In experiments on Na3SbS4 (I-43m), a = 7.191 Å (powder XRD). According to r²SCAN, sodium thioantimonate [I-43m, no. 217] has an a-axis lattice constant of 7.165 Å, a mass per unit volume of 2.880 g cm⁻³, an average nearest-neighbor distance of 2.569 Å, a d_min(S–first shell) of 2.347 Å and a distance from S to its farthest first-shell neighbor of 2.347 Å.
At the GFN1-xTB (tight binding) level, SnSi9 [I-4m2] shows a m_h* (harmonic average over directions) of 0.250 mₑ, a Hill shear modulus of 40.39 GPa, a VRH-averaged elastic modulus E of 104.0 GPa, a C11 of 144.3 GPa and a C12 of 37.90 GPa.
At the PBEsol level, Ga2CS [R-3m] shows a formation energy per atom of 0.25 eV per atom.
In experiments on Au2P3 (C2/m) at ambient pressure, the volume is 18.77 Å³/atom (diffraction). At the PET-OMat-S (machine-learned potential) level, Au2P3 [C2/m, no. 12] (at 6 GPa) shows an average volume per atom of 18.2 Å3/atom.
According to PBEsol, CdAl4 [R-3m, no. 166] (+2% uniaxial strain along [11-20], other dimensions held) has a calculated bandgap of 0.00 eV.
At the PBE level, BiFe2AlO6 [R3, no. 146] (-2.4% biaxial strain in the (0001) plane, other dimensions held) (remark: doubtful) shows an average electron effective mass of 1.69 mₑ.
Experimentally, Fe (cubic) has a density of 7.87 g/cm³. At the PBEsol level, hcp iron [P6_3/mmc, no. 194] shows a mass per unit volume of 9.471 g cm⁻³, an average nearest-neighbor distance of 2.377 Å, an a-axis lattice constant of 2.427 Å, a cell length c of 3.840 Å and a mean distance d_avg of the 12 nearest atoms from the Fe site of 2.402 Å.
According to PET-OMat-S (machine-learned potential), germanium disulfide [I-42d, no. 122] (+2% uniaxial strain along [110]) has an E(ε) − E(0) of 0.548 meV per atom and a uniaxial stress (tension positive) of 0.336 GPa.